| compound | space group | system | theory | cell volume per atom [Å³/atom] | lab value |
|---|---|---|---|---|---|
| chalcopyrite-type NaPN₂ | - | - | PET-MAD-S 1.6 (machine-learned potential) | 10.7 | volume = 10.78 Å³/atom (diffraction) |
| Na₂Te | Fm3̄m | - | r2SCAN | 32.2 | volume = 32.60 Å³/atom (diffraction) |
| ZrTe | P6̄m2 | - | PBEsol | 23.3 | volume = 23.68 Å³/atom (diffraction) |
| Al₃NP₂ | P3m1 | -0.8% biaxial strain in the (11-20) plane | PET-OMat-S (machine-learned potential) | 17.0 | - |
| cubic diamond (C) | - | - | PET-OMat-S (machine-learned potential) | 5.7 | volume = 5.67 Å³/atom (diffraction) |
| zinc-blende ZnS | - | -1.5% uniaxial strain along [001] | PBEsol | 19.2 | unstrained ZnS (F-43m): volume = 20.51 Å³/atom (diffraction) |
| Al₃P₂As | P3m1 | - | PET-OMAD-S (machine-learned potential) | 21.2 | - |
| ordered K₁.₇₅Li₀.₂₅S | P4̄3m | - | PET-OMAD-S (machine-learned potential) | 30.9 | - |
| ordered Mg₀.₅Cd₀.₅Te | P4̄m2 | - | PBE | 35.1 | - |
| zinc-blende CdTe | - | at 8 GPa | PBE | 31.3 | CdTe (F-43m) at ambient pressure: volume = 34.01 Å³/atom (diffraction) |
| NbWGe₄ | P4/mmm | - | r2SCAN | 15.6 | - |
| Al2Ti | Immm | - | rVV10 | 16.3 | Al2Ti (Cmmm): volume = 16.09 Å³/atom (diffraction) |
| 2H-CuGaO2 | P63/mmc | - | PBEsol | 10.9 | CuGaO2 (R-3m): volume = 11.32 Å³/atom (diffraction) |
| ordered HfSi₀.₇₅Ge₀.₂₅S | I4̄2m | - | PBEsol | 16.3 | - |
| NbSiC₂ | P6₃mc | - | r2SCAN | 12.3 | - |
| Ti₂RhCu | P4mm | - | PET-OMat-S (machine-learned potential) | 14.7 | - |
| V₂TlS₂ | I4/mmm | - | PET-OMAD-S (machine-learned potential) | 18.5 | - |
| Ti₃VCN₃ | P4mm | - | PBEsol | 9.2 | - |
| ordered Ge₀.₅Si₀.₅C | P4̄m2 | -1% biaxial strain in the (100) plane | PET-OMat-S+D3(BJ) (machine-learned potential) | 10.9 | - |
| TiMoVC₂ | R3m | - | PET-OMat-S (machine-learned potential) | 11.2 | - |
| YGaN₂ | P4̄m2 | -2% biaxial strain in the (001) plane | PBE | 14.7 | - |
| B1 PbS | - | +1.2% biaxial strain in the (001) plane | r2SCAN | 27.2 | unstrained PbS (Fm-3m): volume = 25.91 Å³/atom (150 K, diffraction) |
| CsCl-type SiRu | - | - | PET-OMAD-S (machine-learned potential) | 12.3 | - |
| KI | Fm3̄m | at 3 GPa | MS2 | 37.8 | KI (Fm-3m) at ambient pressure: volume = 44.09 Å³/atom (diffraction) |
| Janus SnSSe | - | +3% biaxial strain in the (0001) plane | PBE+D3(BJ) | 24.5 | - |
| NbTa2VC4 | P4/mmm | - | r2SCAN | 10.7 | - |
| rock-salt LaS | Fm3̄m | -2.4% biaxial strain in the (001) plane | PBE | 24.3 | unstrained LaS (Fm-3m): volume = 25.08 Å³/atom (diffraction) |
| AuGa2 | Fm-3m | -1.5% uniaxial strain along [001] | PBE | 19.8 | unstrained AuGa2 (Fm-3m): volume = 18.57 Å³/atom (diffraction) |
| HfTaNb2N4 | P-6m2 | - | PBEsol | 10.7 | - |
| α-Pt₂Si | - | at 3 GPa | RPBE | 15.8 | Pt2Si (I4/mmm) at ambient pressure: volume = 15.49 Å³/atom (diffraction) |
| cubic double perovskite Ba₂MgWO₆ | - | at 5 GPa | BLYP | 13.7 | Ba2MgWO6 (Fm-3m) at ambient pressure: volume = 13.32 Å³/atom (diffraction) |
| NaCl-type LaP | - | at 4 GPa | MACE-MPA-0 (machine-learned potential) | 26.4 | LaP (Fm-3m) at ambient pressure: volume = 27.18 Å³/atom (diffraction) |